DFT results

Q: What does G0W0 with spin-orbit coupling give for Sr4Ti3GeO12 in P4/m?
A: The calculated band gap is 3.81 eV.

Q: What does revTPSS give for V2CrB6 in P6/mmm?
A: The volume is 7.6 Å³ per atom.

As measured, GeSe (Pnma) has a density of 5.6 g/cm³.
Q: What does r2SCAN+D4 give for α-GeSe in Pnma?
A: The density is 5.25 g/cm³ and the energy above competing phases is 18 meV/atom.

Measurements on SiB6 (phase not stated) find a formation enthalpy of -122 kJ/mol.
Q: What does r2SCAN give for SiB6 in R-3m?
A: The formation energy is 0.08 eV per atom.

Experiment gives Hg7SnP4Br6 (P213) a volume of 27.06 Å³/atom (diffraction).
Q: What does r2SCAN+rVV10 give for Hg7SnP4Br6 in P213?
A: The volume is 27.4 Å³ per atom.

Q: What does RPBE give for Fe3GaTe2 in P6_3/mmc (compare: mixture)?
A: The volume in RPBE is 25.69 Å³ per atom, the formation energy in RPBE is -0.143 eV per atom and the largest moment on an atom in RPBE is 2.47 μB.

Q: What does r2SCAN+rVV10 give for Sr3SnI2 in C2/m?
A: The energy above competing phases is 22 meV/atom.

Measurements on GeSe2 (phase not stated) find a formation enthalpy of -93.2 kJ/mol (single crystal, 298.15 K, mean of two discrepant calorimetric methods, uncertainty 12 kJ/mol, fluorine combustion).
Q: What does r2SCAN+rVV10 give for GeSe2 in Fdd2?
A: The formation energy is -0.29 eV per atom.

Task: estimate the r2SCAN result for the Cu2TiO3 (201) surface in P4/mmm.
Answer: surface energy 0.57 J/m²

Q: What does r2SCAN give for the (311) surface of Ru2AlSi in Fm-3m?
A: The surface energy is 2.72 J/m².

Q: What does RPA on RPBE's orbitals, for r2SCAN's lowest face give for HfZr3CN3 in Pm-3m?
A: The surface energy by the RPA is 1.87 J/m².

Q: What does derived from HSE06, and from the study of doping limits (r2SCAN+rVV10, against HSE06's band edges) give for NaAlSiTeSe2S in P1?
A: The span between the two doping limits is 0.67 eV.

Q: What does r2SCAN give for ScGa3N4 in Cm?
A: The density is 5.31 g/cm³, the energy above competing phases is 135 meV/atom and the cohesive energy is 4.86 eV/atom.

Q: What does r2SCAN+rVV10 give for NiCuBi in Fm-3m?
A: The energy above competing phases is 72 meV/atom and the states at Fermi level is 0.56 per eV per atom.

Task: estimate the r2SCAN result for In2SeS2 in R3m.
Answer: volume 26.1 Å³ per atom

Task: estimate the r2SCAN result for TiMoC2 in P6_3/mmc.
Answer: magnetic moment 0.00 μB per atom

Task: estimate the r2SCAN result for Ce8BiTh3O24 in P3m1 (remark: the magnetic order is undecided).
Answer: largest atomic moment 0.14 μB and magnetisation 0.02 T

Task: estimate the PBEsol result for MgSc2Zr2N5 in I4/mmm.
Answer: magnetic moment 0.00 μB per atom

Task: estimate the HSE06 result for Cs2MgSiS4 in C2.
Answer: calculated band gap 4.28 eV

Task: estimate the r2SCAN result for Ta2NbOs2 in I4/mmm.
Answer: bulk modulus 266 GPa

Q: What does r2SCAN give for Pt4In in P4/mmm?
A: The magnetic moment is 0.00 μB per atom.

Q: What does the study of doping limits (r2SCAN+rVV10, against HSE06's band edges) give for 2H-GeSi?
A: The p-type doping limit above the valence-band top is -1.65 eV and the n-type doping limit below the conduction-band bottom is -0.50 eV.

Q: What does r2SCAN+D4 give for GeSi4Cl2 in P-3m1?
A: The formation energy is -0.46 eV per atom.

Task: estimate the r2SCAN+rVV10 result for a neutral selenium monovacancy in HgMoSe2 in P-6m2.
Answer: change of the net moment by a vacancy 0.00 μB